Calculated properties

BaCaS3Zn in Cmcm, no. 63 was studied in TASK, where its calculated widest gap in the density of states around EF equals 3.468 eV and its calculated energy gap between occupied and unoccupied states equals 3.468 eV.

Within SCAN+rVV10, a vanadium-for-gallium substitution (site 2 of 2) in γ-gallium selenide (12.5% V-doped) is found to have a calculated widest gap in the density of states around EF of 0.938 eV and a calculated energy gap between occupied and unoccupied states of 0.938 eV. When undoped GaSe (R3m) is measured, the band gap is 2.1 eV (Photoluminescence).

Within PBE0, Sb substituting for In (4-fold site) in tetragonal InTe in I4/mcm (1 in 16) (remark: doubtful) is found to have a calculated widest gap in the density of states around EF of 0.814 eV and a calculated energy gap between occupied and unoccupied states of 0.814 eV. As measured, undoped InTe (I4/mcm) has a band gap of 0.22 eV (polycrystal, optical absorption).

K3NbSe2Te2 in Fmm2, no. 42 was studied in DSH, where its calculated widest gap in the density of states around EF equals 2.824 eV and its calculated energy gap between occupied and unoccupied states equals 2.824 eV.

RaCdSbF in P4/nmm was studied in r2SCAN+D3(BJ)-ATM, where its calculated widest gap in the density of states around EF equals 0.402 eV and its calculated energy gap between occupied and unoccupied states equals 0.402 eV.

Neutral interstitial gallium in ordered GaAs0.125Sb0.875 in Amm2, no. 38 (32 atoms per supercell) was studied in r2SCAN+rVV10, where its calculated widest gap in the density of states around EF equals 0.434 eV and its calculated energy gap between occupied and unoccupied states equals 0.000 eV.

ScAlO3 perovskite in Pnma was studied in WC, where its calculated widest gap in the density of states around EF equals 4.651 eV and its calculated energy gap between occupied and unoccupied states equals 4.651 eV.

Within M08-HX, an antimony-for-sulfur substitution (site 3 of 5) in PtS10Sn4 in P-3m1, no. 164 (1 of 30 replaced) (remark: doubtful) is found to have a calculated widest gap in the density of states around EF of 0.885 eV, a net spin magnetisation per cell of 0.000 μB and a maximum site-projected spin moment of 0.000 μB.

Within SCAN+rVV10, a rhenium-for-cadmium substitution in wurtzite cadmium sulfide (1 of 18 replaced) is found to have a calculated widest gap in the density of states around EF of 1.411 eV and a calculated energy gap between occupied and unoccupied states of 0.000 eV. Experiment gives undoped CdS (P63mc) a band gap of 2.4 eV (bulk).

A neutral chlorine antisite on the gold site in a sheet of AgAuCl4 (silver tetrachloroaurate) (36 atoms per supercell) was studied in DFT-HSE06, where its calculated widest gap in the density of states around EF equals 2.444 eV and its calculated energy gap between occupied and unoccupied states equals 2.444 eV.

A neutral helium interstitial in CuS8Sc5 in F-43m, no. 216 (28 atoms per supercell) was studied in mBEEF, where its calculated widest gap in the density of states around EF equals 1.319 eV and its calculated energy gap between occupied and unoccupied states equals 1.319 eV.

K2S3Ti in C2/c, no. 15 was studied in LAK, where its calculated widest gap in the density of states around EF equals 1.675 eV and its calculated energy gap between occupied and unoccupied states equals 1.675 eV.